Simulation summary

* Ga3Al5As8 (P3m1), +2.4% biaxial strain in the (11-20) plane, other dimensions held: DFT (PBE) hole mass (harmonic mean over directions) 0.117 m_e, energy relative to the unstrained cell 12.92 meV/atom, mean in-plane stress, positive in tension 3.478 GPa
* CuHFCl (R3m): r²SCAN+D4 (remark: doubtful) hole mass (harmonic mean over directions) 0.957 m_e
* La2MnSnO6 (C2/m): DFT (PBEsol) lattice constant a 9.977 Å, lattice constant b 5.674 Å, lattice constant c 5.729 Å, density 6.846 g/cm³, mean distance to the nearest neighbour 2.128 Å, β of the conventional cell 125.0 °
* Ti3V3GaGe (R3): DFT (PBEsol) density of states within about 0.2 eV of the Fermi level 1.664 states/eV per atom
* Mg2ZnO3 (I4/mmm), (001) biaxial strain, ε = +1.6%: rigid-ion Morse (force field) volume 10 Å³/atom
* high quartz (silicon(IV) oxide), (0001) biaxial strain, ε = +0.5%: DFT (PBEsol) strain normal to the (0001) plane -0.604 %
* Zn3PAs (Cmme), external pressure of 16 GPa: optB88-vdW density of states within about 0.2 eV of the Fermi level 0.154 states/eV per atom
* famatinite Ga3AlAs4, uniaxial strain ∥ [100]: +1%: DFT (PBEsol) electron effective mass 0.05 m_e
* PbSnSSe (Pmm2), strained +1.5% in shear between [010] and [100]: DFT (PBE) lowest optical phonon at the zone centre (negative if imaginary) 26.39 cm⁻¹
* Ge3Si3N8 (R-3m): PET-MAD-S 1.6+D3(BJ) (machine-learned potential) shear modulus (Hill average) 212.8 GPa, Young's modulus (Hill average) 507.6 GPa, elastic constant C11 602.0 GPa, elastic constant C12 129.6 GPa, elastic constant C13 88.16 GPa, elastic constant C33 662.2 GPa
* Zn2Mn2AsSb (P4mm): PET-OMat-S (machine-learned potential) elastic constant C44 30.74 GPa
* alpha′-Ag3In: LAK lowest optical phonon at the zone centre (negative if imaginary) 94.78 cm⁻¹
* AuH4CoO4 (P-1): HSE06 hybrid DFT largest spin moment on one atom 1.831 μB
* Hf3TiS8 (I-42m), external pressure of 6 GPa: DFT (PBEsol) volume 19 Å³/atom
* In2GaAlSe6, ultrathin sheet, +1.5% in-plane biaxial strain: revPBE+D3(BJ) electron affinity 4.3 eV
* CdZnTe2 (P3m1), external pressure of 3 GPa: DFT (PBEsol) lattice constant a 4.328 Å, lattice constant c 7.208 Å, density 6.148 g/cm³, mean distance to the nearest neighbour 2.630 Å, shortest distance from Cd to its first shell of neighbours 2.728 Å, longest distance from Cd to its first shell of neighbours 2.743 Å
* Nb2CAs MAX phase, (0001) biaxial strain, ε = +0.75%: DFT (PBEsol) volume 14 Å³/atom
* Mn2Fe2PtNi5 (P4mm), uniaxial strain ∥ [001]: -1%: r²SCAN+rVV10 magnetic moment 1.8 μB/atom
* beryllium monoxide (Fm-3m): r2SCAN meta-GGA (remark: doubtful: it includes the strain energy of another functional's geometry) energy relative to the wurtzite structure 486.8 meV/atom
* Bi3Te2Se (P-3m1): r²SCAN+D3(BJ)-ATM formation energy -0.3 eV/atom
* VSO5 (Pnma): SevenNet-l3i5 (machine-learned potential) volume 14 Å³/atom [lab value: volume 11.72 Å³/atom (diffraction)]
* InAlN2 (Cm), uniaxial strain ∥ [100]: +3%: HSE06+D3(BJ) computed smallest direct gap 2.465 eV [lab value: Al0.5In0.5N (alloy, wurtzite, P63mc): optical gap 2.56 eV (film, sputtered on sapphire, degenerate n-type 10^20-10^21 cm-3, Burstein-Moss shifted)]
* TiSiC2 (P3m1): DFT (PBEsol) formation energy -0.1 eV/atom
* GeTi3O8 (P312), -3% uniaxial strain along [0001]: HSE06 hybrid DFT computed smallest direct gap 5.244 eV